Calculated properties

Crystal, Space group, Case, Method, Remark, Result, expt.
rhombohedral CrSiTe3, R-3, "free-standing 2D crystal, 2 ML", rev-vdW-DF2, -, hole effective mass (harmonic mean over directions) 0.304 m_0; largest single-site spin moment (m_max) 3.025 Bohr magnetons, -
trigonal CuI, P3m1, "free-standing 2D crystal, 2 ML", DFT-HSE06, -, CBM depth below vacuum 2.49 eV, CuI (F-43m): electron affinity 3 eV
cubic In(111) surface, Im-3m, 5.5 Å slab, PBE+D3(BJ), doubtful, electronic density of states near the Fermi level (within about 0.2 eV) 0.579 states/eV per atom, -
orthorhombic Hf2SnGeO8, Immm, -, DFT-PBE, -, electron effective mass m* 0.32 m_0, -
rhombohedral Sc2O3(11-20) surface, R3m, 10.2 Å slab, PW91, -, calculated min. direct gap 4.104 eV, bulk Sc2O3 (Ia-3): band gap 6.3 eV
InGaO3, R3c, -, DFT-PBEsol, -, mass per unit volume 6.997 g cm⁻³; mean nearest-neighbour distance 1.978 Å; a 5.264 Å; c-axis length 13.80 Å; average distance between In and its 6 nearest neighbours 2.184 Å; average distance between Ga and its 6 nearest neighbours 2.023 Å, -
rhombohedral ordered PbS0.5Te0.5, R-3m, "neutral lithium in an interstitial position, vs. pure elements, 28 atoms/cell", DFT (LDA), doubtful: it includes the strain energy of another functional's geometry, E_f -0.40 eV, -
trigonal ordered GaTe0.5Se0.5, P3m1, "free-standing 2D crystal, 2 ML", PBE+D3, doubtful, ionisation energy 5.45 eV, -
monoclinic ordered Mg0.5Zn0.5Cl2, C2/m, "free-standing 2D crystal, 1L", PBE+D3(BJ), -, CBM depth below vacuum 3.31 eV, -
orthorhombic ordered InSe0.75S0.25, Pmn21, "free-standing 2D crystal, 1L", HSE06@PBE, doubtful, ionisation energy 6.58 eV, -
InGa4As3Sb2, Cm, "(010) surface, 6.3 Å film", PET-OMAD-S (machine-learned potential), -, surface energy γ 0.55 J m⁻², -
Ta2Nb2C3N, Cmm2, -, PET-OMAD-S (machine-learned potential), -, "G_VRH 137.9 GPa; Young's modulus (Voigt–Reuss–Hill average) 354.6 GPa; frequency of the highest optical mode at Γ in the computed cell 577.8 cm⁻¹; energy of mixing ΔE_mix (reference states: TaNbN2 and TaNbC2, both in space group Pmm2) -23.90 meV per atom", -
Hf2N2Se, P-3m1, "(10-11) surface, 5.6 Å film", DFT-r2SCAN, -, WF 3.23 eV, -
orthorhombic RhPtO4(010) surface, Cmmm, 12.8 Å slab, DFT-PBE, -, WF 6.55 eV, -
NiO, Fm-3m, "(001) surface, 8.4 Å film", RPBE, not the ground state; doubtful: it includes the strain energy of another functional's geometry, surface energy γ 0.52 J m⁻², -
orthorhombic PtNiAl2(110) surface, Pmmm, 10.6 Å slab, DFT-PBEsol, doubtful, electronic density of states near the Fermi level (within about 0.2 eV) 0.421 states/eV per atom, -
tetragonal CePrH6, P4/mmm, -, DFT-PBE, -, atomic volume 9.9 Å^3/atom, -
monoclinic Ti6CP5, P2/m, "oxygen-on-phosphorus substitution (site 2 of 3), 20% O substitution", DFT (LDA), -, electronic density of states near the Fermi level (within about 0.4 eV) 0.577 states/eV per atom, -
tetragonal Na2CuInP2(001) surface, P-4m2, 21.3 Å slab, DFT (LDA), doubtful: it includes the strain energy of another functional's geometry, surface energy γ 0.33 J m⁻², -
monoclinic MoReS2Se2, P21/m, "free-standing 2D crystal, 2 ML", PBE+D3(BJ), -, WF 4.20 eV, -
trigonal Pt3TeSe5, P3m1, "phosphorus-on-selenium substitution (site 3 of 5), 5% P substitution", r2SCAN+D3(BJ), -, a 3.783 Å; c-axis length 15.45 Å; mean dopant-site bond length (CN = 3) 2.419 Å; relative change in volume per atom -0.741 %, -
hexagonal ordered W0.5Mo0.5N(11-20) surface, P-6m2, 8.5 Å slab, PET-OMAD-S (machine-learned potential), -, surface energy γ 2.04 J m⁻², -
BAlAsSb, P3m1, -, DFT-PBEsol, -, electronic density of states near the Fermi level (within about 0.2 eV) 0.253 states/eV per atom; avg. Fermi velocity vF 5.342 10⁵ m/s, -
HgMg3S2Se2, P3m1, "As substituting for Se (next to 1 Hg and 3 Mg), 25% As", DFT-r2SCAN, -, a 4.116 Å; c-axis length 13.75 Å; mean dopant-site bond length (CN = 4) 2.617 Å; relative change in volume per atom -0.036 %, -
hexagonal GaSe, P-6m2, "free-standing 2D crystal, 2 ML", PBE+D3(BJ), -, electron effective mass m* 0.14 m_0, -
AlBN2, -, free-standing 2D crystal, DFT-HSE06, -, ionisation energy 6.20 eV, -
monoclinic Au3AlGa2Te6, Cm, -, PET-MAD-S 1.6 (machine-learned potential), -, transverse wave speed cT in a polycrystalline solid 1.463 km/s; Debye temperature ΘD from the average sound velocity 156.6 K, -
tetragonal Sr2CaMgF8, I4/mmm, -, HSE03, -, calculated band-gap energy 8.21 eV, -
C, Fmmm, "neutral C vacancy, 24-atom cell", r2SCAN+rVV10, doubtful, total magnetic moment per cell 2.002 Bohr magnetons, -
orthorhombic MgZn4SeTe4(100) surface, Imm2, 4.4 Å slab, DFT-PBEsol, -, CBM depth below vacuum 3.29 eV, -
MnZnS2, -, "film, in (110) orientation,, ~7 Å thick ({100} of the parent cubic lattice), outermost Mn replaced by Sn", DFT-r2SCAN, -, WF 3.85 eV, -
α-WO3(100) surface, P4/ncc, 7.9 Å slab, DFT-PBE, -, calculated min. direct gap 1.686 eV, "bulk WO3 (P21/c): smallest direct gap 3.5 eV (direct optical gap, photoelectrochemical)"